Simulation summary

Formula & Symmetry & Case & Functional & Atomic volume [Å3/atom] & expt. \\
\hline
ScGaB2N4 & Cmmm & - & DFT-PBEsol & 8.3 & - \\
MgSiPAs & I212121 & - & r2SCAN+D4+SOC & 21.8 & - \\
monoclinic Ga$_{2}$AlPAs$_{2}$ & Cm & - & GFN1-xTB (tight binding) & 22.7 & - \\
cubic double perovskite strontium aluminum niobate & - & - & DFT-HSE06 & 11.7 & - \\
InGaPSb & Pmm2 & +2% biaxial strain in the (100) plane & PET-OMat-S (machine-learned potential) & 28.9 & - \\
monoclinic SrNbSbO$_{6}$ & Cm & - & MACE-MPA-0+D3(BJ) (machine-learned potential) & 15.1 & - \\
YZr3 & P63/mmc & - & AM05 & 24.3 & - \\
2H-silicon carbide & - & +0.8% [1-100] uniaxial strain & DFT-r2SCAN & 10.4 & unstrained SiC (P63mc): volume = 10.34 Å³/atom (diffraction) \\
trigonal GaAl$_{3}$AsSb$_{3}$ & P3m1 & +2.4% [0001] uniaxial strain & PET-OMAD-S (machine-learned potential) & 27.9 & - \\
monoclinic Ba$_{2}$LiMgAu$_{4}$Zn$_{4}$ & C2/m & - & DFT-r2SCAN & 22.2 & - \\
monoclinic ZnHgSe$_{2}$ (zinc mercury selenide) & Cm & -1% [001] uniaxial strain & Stillinger-Weber (force field) & 25.2 & - \\
hexagonal Ti$_{4}$MgC$_{2}$P & P-6m2 & - & PET-OMat-S (machine-learned potential) & 14.1 & - \\
Ag2Al & C2/m & - & DFT-HSE06 & 16.9 & - \\
monoclinic AlB$_{5}$P$_{5}$As & Pm & +1% [010] uniaxial strain & rMS-RPBEl & 13.6 & - \\
tetragonal RbAuC$_{2}$ (rubidium gold carbide) & P4/mmm & -4.5% [001] uniaxial strain & vdW-DF-cx & 24.5 & - \\
monoclinic strontium hafnate & C2/m & - & r2SCAN+D3(BJ) & 15.0 & - \\